When LiNbO3-type MgO₃Si is calculated with r2SCAN meta-GGA, the average volume per atom is 8 Å^3/atom. In the lab, MgO3Si (Pbca) shows a volume of 10.39 Å³/atom (diffraction).

When GaNbO₇Sr₃ (I4mm) ((001) plane strained biaxially by -2%) is calculated with MACE-MPA-0 (machine-learned potential), the average volume per atom is 14 Å^3/atom.

When S₄Se₂Sn₂Ti (P3m1) is calculated with PET-MAD-S 1.6+D3(BJ) (machine-learned potential), the average volume per atom is 23 Å^3/atom.

We ran DFT (PBE) on Ir₂MgSn (Fm3̄m) and found that its average volume per atom is 16 Å^3/atom.

We ran DFT-LDA on MoC (P3m1) and found that its average volume per atom is 11 Å^3/atom.

When wurtzite AlSb (P6₃mc) ((112̄0) plane strained biaxially by +1%) is calculated with DFT (PBEsol), the average volume per atom is 30 Å^3/atom. Experiment gives unstrained AlSb (F-43m) a volume of 28.86 Å³/atom (diffraction).

When AlB5N6 (Amm2) is calculated with GFN1-xTB (tight binding) (remark: doubtful: it relaxed to a cell whose proportions differ from the given one's by over 8%), the average volume per atom is 11 Å^3/atom.

When Li₂N₂Sn (P3̄m1) (uniaxial strain ε = +1.5% along [0001]) is calculated with PBE+D3, the average volume per atom is 10 Å^3/atom.

We ran DFT (PBEsol) on Al₃As₄Ga₅P₄ (R3m) and found that its average volume per atom is 21 Å^3/atom.

We ran SevenNet-0 (machine-learned potential) on C₃Si₂W (P3m1) and found that its average volume per atom is 11 Å^3/atom.

We ran DFT (PBEsol) on Ga₄InPSb₄ (R3m) ((101̄0) plane strained biaxially by +2%) and found that its average volume per atom is 29 Å^3/atom.

When Mn₂O₇Ta₂ (Fd3̄m) (ferromagnetic) is calculated with PBEsol+U, the average volume per atom is 12 Å^3/atom.

We ran GFN1-xTB (tight binding) on ordered Hf₀.₂₅Zr₀.₇₅Se₂ (P4̄m2) (at a pressure of 1 GPa) and found that its average volume per atom is 24 Å^3/atom.

When BaCaO₆Ti₂ (Fm3̄m) ((001) plane strained biaxially by -1.2%) is calculated with PET-OMat-S+D3(BJ) (machine-learned potential), the average volume per atom is 12 Å^3/atom.

We ran MACE-MPA-0 (machine-learned potential) on Nb₂Si₄TiV (Pmm2) (uniaxial strain ε = +2.4% along [100]) (remark: doubtful: it relaxed to a cell whose proportions differ from the given one's by over 8%) and found that its average volume per atom is 15 Å^3/atom.

We ran PET-OMat-S (machine-learned potential) on YZnSn (Imma) and found that its average volume per atom is 23 Å^3/atom.

When ordered Sn₀.₂₅Si₀.₇₅O₂ (Cmmm) (uniaxial strain ε = +1.2% along [100]) is calculated with DFT (PBEsol), the average volume per atom is 9 Å^3/atom.

We ran DFT (PBEsol) on Bi₂GeTe₄ (I4̄m2) and found that its average volume per atom is 32 Å^3/atom. In experiments on Bi2GeTe4 (R-3m), the volume is 29.61 Å³/atom (diffraction).

When Na3V6N11 (P4bm) (+1.2% biaxial strain in the (100) plane) is calculated with r2SCAN meta-GGA, the average volume per atom is 14 Å^3/atom.

We ran Tersoff (force field) on GeSi₁₃ (R3m) ((0001) plane strained biaxially by +2.4%) and found that its average volume per atom is 21 Å^3/atom.

When ZnSiPAs (R3m) is calculated with PET-MAD-S 1.6 (machine-learned potential), the average volume per atom is 20 Å^3/atom.

We ran SevenNet-l3i5 (machine-learned potential) on KLaZr2O6 (I-42m) (+2.4% biaxial strain in the (001) plane) and found that its average volume per atom is 15 Å^3/atom.

When FeNbO₆Pb₂ (P4/mmm) ((100) plane strained biaxially by -1.5%) is calculated with PET-OMat-S (machine-learned potential), the average volume per atom is 13 Å^3/atom.

When ordered Ga₀.₆₂₅Al₀.₃₇₅N (P3m1) is calculated with DFT (PBE), the average volume per atom is 11 Å^3/atom.

When rock-salt TiN (Fm-3m) (+1.5% biaxial strain in the (001) plane) is calculated with DFT (PBE), the average volume per atom is 10 Å^3/atom. Measurements on unstrained TiN (Fm-3m) find a volume of 9.51 Å³/atom (diffraction).

We ran DFT (PBEsol) on ordered W₀.₇₅Mo₀.₂₅O₃ (P4) ((100) plane strained biaxially by -2%) and found that its average volume per atom is 13 Å^3/atom.

When La₅O₉Y (Cm) is calculated with DFT (PBEsol), the average volume per atom is 16 Å^3/atom.

We ran r2SCAN+D4 on AlCu₂GaS₄ (I4̄) and found that its average volume per atom is 18 Å^3/atom.

We ran DFT (PBEsol) on InAlPSb (P3m1) and found that its average volume per atom is 27 Å^3/atom.

When CrH2 (Fm-3m) is calculated with DFT (PBEsol) (remark: not the ground state; doubtful), the average volume per atom is 5 Å^3/atom.

When natrite (CNa₂O₃) ((010) plane strained biaxially by +2%) is calculated with DFT (PBE), the average volume per atom is 12 Å^3/atom. Measurements on unstrained CNa2O3 (C2/m) find a volume of 11.39 Å³/atom (110 K, diffraction).

We ran PET-OMat-S (machine-learned potential) on ordered Ta₀.₅Nb₀.₅C (P6̄) (at a pressure of 2.5 GPa) and found that its average volume per atom is 12 Å^3/atom.